La7YHf6 (space group Amm2, #38); GGA-PBEsol; volume 28 Å³ per atom
NaCoNi2O6(010) surface (space group C2/m, #12), 12.5 Å film; r²SCAN+rVV10; electron affinity 5.3 eV
Hf2TiSi2 (space group P4/mbm, #127); GGA-PBEsol (remark: without LO-TO splitting); highest zone-center phonon 441 cm⁻¹
ferroelectric RDP (RDP), nitrogen at the oxygen position (next to 1 H and 1 P), 1 in 16; r²SCAN; substitution energy 4.7 eV
Pt2CuZn (space group P4/mmm, #123), neutral zinc-on-platinum antisite, 32-atom cell; OFR2; density of states within about 0.4 eV of the Fermi level 0.446 states/eV per atom
Pb4SnS5 (space group I4/m, #87); HISS; calculated band gap 0.7 eV; vs experimental value: Pb0.8Sn0.2S (alloy, Pnma): band gap = 1.22 eV (295 K, diffuse reflectance)
Mn3FeB3C (space group Pm, #6); r²SCAN+rVV10; magnetic moment 1.2 μB per atom
Sr3Ga3Ge2TaO14 (space group P321, #150), tin at the gallium position, 1 in 6; r²SCAN; substitution energy 2.8 eV
YPtPdIn (space group F-43m), (110) surface, 11.8 Å film; TM (remark: doubtful: it includes the strain energy of another functional's geometry); surface energy 1.3 J/m²
K2P3 (space group Fmmm), neutral P vacancy (4-fold site), 30-atom cell; r²SCAN+D3(BJ)-ATM; net spin moment of the cell 1 μB; largest spin moment on one atom 0.145 μB
TaRuO4(110) surface (space group I4_1md, #109), 9.6 Å film; LDA (remark: doubtful); work function 6.2 eV
K4AgAuBr10 (space group P4mm, #99); r²SCAN (remark: doubtful); electron effective mass 0.23 electron masses
LaYInGa (space group F-43m), (110) surface, 7.9 Å film; HSE; calculated band gap 0.0 eV
NiCo2Se4 (space group I4_1/amd, #141), phosphorus at the selenium position, 1 in 16; r²SCAN; density of states within about 0.4 eV of the Fermi level 0.553 states/eV per atom
Ga2AlNP2 (space group P3m1, #156), indium at the aluminum position (next to 1 N), 25% In; HSE; calculated gap between filled and empty levels 0.040 eV
indium(III) antimonide (space group P3m1, #156), scandium at the indium position, 1 in 18; r²SCAN; substitution energy -0.8 eV